rVV10 predicts that CaSb2RuO6 in R3 has a magnetic moment per atom of 0.2 μB/atom.
DFT-r2SCAN predicts that In2 Mg3 Ru2 in R-3m has a C$_{33}$ of 157.9 GPa, a C$_{44}$ of 44.36 GPa, a Hill-averaged Poisson ratio of 0.281, a longitudinal wave velocity of the polycrystalline aggregate of 4.768 km s⁻¹, an isotropic aggregate V$_{S}$ of 2.630 km s⁻¹ and a Θ$_{D}$ (elastic) of 332.9 K.
DFT-PBEsol predicts that Li2 Rb2 S4 Zr1 in C222 (C222 atomic arrangement with 50% mixed pairs) has an energy relative to the C222 ordering with 100% unlike pairs of -2.251 meV per atom.
HSE06+D3 gives chlorine in Cmce (P = 3 GPa) a maximum first-shell Cl–neighbour separation r$_{max}$ of 1.970 Å and a dilatation ΔV/V of -24.78 %.
PBEsol+DMFT predicts that Al2 N2 Ti3 V1 in P3m1 has a max. long-lived d moment (PM state) of 0.313 Bohr magnetons, a maximum instantaneous local moment of a d shell of 1.869 Bohr magnetons and a quasiparticle mass enhancement of 1.247.
DFT-PBEsol gives Pd3Au2Ga2 in C2/m an atomic volume of 16 Å^3/atom.
DFT-HSE06 predicts that Cd2 S1 Se3 Sn1 in Cm (+3.6% uniaxial strain parallel to [001]) has a maximum first-shell Cd–neighbour separation r$_{max}$ of 2.677 Å and an average Poisson strain of -1.046 %.
SevenNet-l3i5 (machine-learned potential) predicts that BaSrZnP2 in Cmc21 has an enthalpy of formation of -1.0 eV atom⁻¹.
PET-OMat-S (machine-learned potential) gives Ga1 Ni2 Pt1 Sc4 in R-3m a shear modulus (VRH average) of 35.98 GPa, a Young's modulus (Voigt–Reuss–Hill average) of 96.96 GPa, a C$_{11}$ of 164.0 GPa, a C$_{12}$ of 81.19 GPa, a C$_{13}$ of 73.08 GPa and a C$_{33}$ of 169.2 GPa.
rev-vdW-DF2 predicts that C8H6O4S2W in P-1 (at 1 GPa) has a conduction-band effective mass of 2.94 m_e.
r2SCAN+D3(BJ)-ATM gives C$_{14}$H$_{14}$I$_{2}$N$_{2}$OZn in P-1 an enthalpy of formation of -0.2 eV atom⁻¹.
HISS predicts that Ag1 Pd1 in P2$_{1}$/m (fixed AuAg cell) has a theoretical electronic band gap of 0.0 eV.
DFT-r2SCAN gives AgPbTeF in P4/nmm a shear modulus (VRH average) of 19.76 GPa, a Young's modulus (Voigt–Reuss–Hill average) of 53.09 GPa, a C$_{11}$ of 92.62 GPa, a C$_{12}$ of 40.47 GPa and a C$_{13}$ of 45.03 GPa.
MACE-MPA-0 (machine-learned potential) gives Au1 Pt3 Si6 in R-3m a shear modulus (VRH average) of 22.04 GPa, a Young's modulus (Voigt–Reuss–Hill average) of 62.54 GPa, a C$_{11}$ of 146.0 GPa, a C$_{12}$ of 112.9 GPa, a C$_{13}$ of 102.7 GPa and a C$_{33}$ of 252.7 GPa.
DFT-r2SCAN gives Se3 Sn2 Te1 in P-6m2 a theoretical electronic band gap of 0.0 eV.
HSE12 gives Al4 B1 P5 in R3m a theoretical smallest valence-to-conduction band gap at the same k-point of 2.175 eV and a directionally averaged hole effective mass (harmonic mean) of 0.355 m_e.
DFT-r2SCAN gives Hf2 O6 Pb1 Sr1 in Imm2 a cell length a of 5.791 Å, a b-axis lattice constant of 8.128 Å, a cell length c of 5.821 Å, a ρ of 9.063 g/cc and an average distance from each atom to its closest neighbor of 2.169 Å.
PET-OMat-S (machine-learned potential) gives PbMnCdF6 in P312 a shear modulus (VRH average) of 20.12 GPa, a Young's modulus (Voigt–Reuss–Hill average) of 54.16 GPa, a C$_{11}$ of 95.33 GPa, a C$_{12}$ of 54.50 GPa, a C$_{13}$ of 49.07 GPa and a C$_{33}$ of 57.65 GPa.
PET-OMAD-S (machine-learned potential) predicts that As1 Nb6 P3 Sc2 in Amm2 has a lowest optical phonon frequency at Γ (imaginary shown as negative) of 48.06 1/cm.
DFT-PBEsol gives IrMn3Ag2 in Pm (-3% biaxial strain in the (001) plane, other dimensions held) an average distance from each atom to its closest neighbor of 2.582 Å, a minimum distance from Ir to its nearest neighbors of 2.554 Å and a maximum first-shell Ir–neighbour separation r$_{max}$ of 2.874 Å.
DFT-PBEsol gives Eu1 Pd4 Sn4 Sr1 in P4mm a ρ of 8.464 g/cc, an average distance from each atom to its closest neighbor of 2.801 Å, a cell length a of 4.582 Å, a cell length c of 10.65 Å and an average distance from the Pd site to its first coordination shell of 2.658 Å.
GAM gives Ti2Ir2SiGe in P21/m (at 8 GPa) an atomic volume of 14 Å^3/atom.
DFT-PBEsol predicts that Mg1 O1 Sc2 Zr1 in P4/mmm has an enthalpy of formation of -1.2 eV atom⁻¹.
In experiments on Bi2 Mn1 Sr1 (I4/mmm) at ambient pressure, the volume is 30.32 Å³/atom (diffraction). SevenNet-l3i5 (machine-learned potential) predicts that Bi2 Mn1 Sr1 in I-4m2 (P = 3 GPa) has an atomic volume of 28 Å^3/atom.
DFT-HSE06 gives Se3 Si1 Yb4 in Fmmm an electronic density of states near the Fermi level (within about 0.4 eV) of 0.731 states/eV per atom.
DFT-HSE06 predicts that Ag3 Cd1 In4 La4 Mg4 in P-43m has a bulk modulus B$_{0}$ of 54 GPa.
DFT-HSE06 predicts that Bi1 S1 Sn1 in C2/m (P = 6 GPa) has a theoretical electronic band gap of 0.0 eV.
TASK predicts that FeAgCu2 in I-4m2 has a magnetic moment per atom of 0.8 μB/atom.
DFT-HSE06 gives Cr2 Ge2 Sc1 in I4/mmm a magnetic moment per atom of 0.0 μB/atom.
Experimentally, CO2 (solid, Pa-3) at ambient pressure has a refractive index of 1.41 (at 589 nm). HSE06+BSE predicts that CO2 in P42/mnm (at 8 GPa) has a lowest direct exciton binding energy of 4.003 eV, a reflectance R at λ = 589 nm of 5.864 % and a refractive index at 589 nm of 1.639.
Experiment gives unstrained SnSe (orthorhombic GeS type, Pnma) a band gap of 0.9 eV. r2SCANh predicts that α-tin monoselenide (sheared by +2.25% between the [010] and [001] axes) has a theoretical electronic band gap of 1.3 eV.
MN15-L predicts that Al3 As2 B3 Sb4 in P3m1 (ε$_{biax}$ = -0.8% in the (0001) plane) has a theoretical electronic band gap of 0.0 eV.